First-principles data

PBE+D3(BJ) gives AlB4As5 [Fmm2, No. 42] an average volume per atom of 16.1 A^3/atom.

MACE-MPA-0 (machine-learned potential) gives ZnCuTe2 [P4/mmm, No. 123] an average volume per atom of 22.2 A^3/atom.

GGA-PBEsol gives HgB2CSn [Pmn21, No. 31] an average volume per atom of 15.6 A^3/atom.

GGA-PBE predicts that hexagonal perovskite cesium magnesium trichloride (-1.2% biaxial strain in the (0001) plane) has an average volume per atom of 29.4 A^3/atom.

GGA-PBEsol gives AsCoO3 [P4mm, No. 99] (at 6 GPa) an average volume per atom of 9.9 A^3/atom.

LAK predicts that cubic magnesium stannide has an average volume per atom of 26.6 A^3/atom. Experiment gives Mg2Sn (Fm-3m) a volume of 25.80 Å³/atom (diffraction).

PBE+U gives CoFe2CrO6 [C2/m, No. 12] an average volume per atom of 10.6 A^3/atom.

SevenNet-0+D3(BJ) (machine-learned potential) gives In2O2ClBr [Pmm2] an average volume per atom of 21.0 A^3/atom.

LDA gives Hg2O [Pn-3m] (at 1.5 GPa) an average volume per atom of 21.4 A^3/atom.

PET-OMat-S (machine-learned potential) predicts that SnGe4SeTe4 [R3m, No. 160] (-0.75% uniaxial strain along [0001]) has an average volume per atom of 28.3 A^3/atom.

GGA-PBE gives K4SbTaO6 [P3] (-3% uniaxial strain along [0001]) an average volume per atom of 17.3 A^3/atom.

SevenNet-0 (machine-learned potential) gives Ag2In4Sn [I4mm, No. 107] (+1.6% biaxial strain in the (100) plane) an average volume per atom of 24.6 A^3/atom.

GGA-PBE predicts that TiTaSiGe [Pmmm] has an average volume per atom of 16.0 A^3/atom.

vdW-DF-cx predicts that zinc germanium nitride [P21/c, No. 14] has an average volume per atom of 12.2 A^3/atom. When ZnGeN2 (Pna21) is measured, the volume is 11.40 Å³/atom (diffraction).

PET-OMat-S (machine-learned potential) predicts that gallium(III) nitride [P-6m2, No. 187] (at 10 GPa) has an average volume per atom of 9.8 A^3/atom. In the lab, GaN (P63mc) at ambient pressure shows a volume of 11.52 Å³/atom (diffraction).

SevenNet-l3i5+D3(BJ) (machine-learned potential) gives TiYSc2O6 [R32, No. 155] an average volume per atom of 12.1 A^3/atom.